Calculated properties

optB86b-vdW gives α-WSi2 a c33 of 534 GPa, a c44 of 200 GPa and a c66 of 203 GPa. Experimentally, WSi2 (I4/mmm) has a C33 of 552.3 GPa, a C44 of 211.6 GPa and a C66 of 217.5 GPa.

LDA gives orthorhombic Li2GeO3 (Cmc21, no. 36) a c33 of 142 GPa, a c44 of 54.1 GPa and a c66 of 37.1 GPa.

r2SCAN+rVV10 gives tetragonal DyVO4 (I41/amd, no. 141) a c33 of 338 GPa, a c44 of 50.3 GPa and a c66 of 17.1 GPa. Experiment gives DyVO4 (I41/amd) a C66 of 15 GPa (tetragonal I4_1/amd, 298 K, Brillouin scattering).

r2SCAN+D3 predicts that rock-salt CaSe has a c33 of 125 GPa, a c44 of 30.0 GPa and a c66 of 30.0 GPa.

r²SCAN gives CeOs4P12 (Im-3) a c33 of 367 GPa, a c44 of 129 GPa and a c66 of 129 GPa.